Calculated properties

[DFT (PBEsol)] WPdSi (F-43m): volume per atom = 16.6 A^3/atom
[DFT (PBEsol)] ordered Ge0.25Si0.75 (No. 156), +0.8% isotropic strain within the (0001) plane: volume per atom = 21.0 A^3/atom
[PW91] B2 ruthenium monosilicide: volume per atom = 12.9 A^3/atom
[SevenNet-0 (machine-learned potential)] A15 OsNb3: volume per atom = 17.4 A^3/atom [observed: volume = 16.93 Å³/atom (diffraction)]
[DFT-LDA] dolomite MgCaC2O6: volume per atom = 10.2 A^3/atom [observed: volume = 10.65 Å³/atom (diffraction)]
[DFT-LDA] antifluorite K2Se (Fm-3m), at 3 GPa: volume per atom = 30.9 A^3/atom [observed: K2Se (Fm-3m) at ambient pressure: volume = 37.69 Å³/atom (diffraction)]
[DFT (PBEsol)] AuLi3 (No. 225), uniaxial [001] strain of +1.5%: volume per atom = 15.0 A^3/atom [observed: unstrained AuLi3 (Fm-3m): volume = 15.64 Å³/atom (diffraction)]
[DFT (PBE)] B4PN3 (P-43m): volume per atom = 7.4 A^3/atom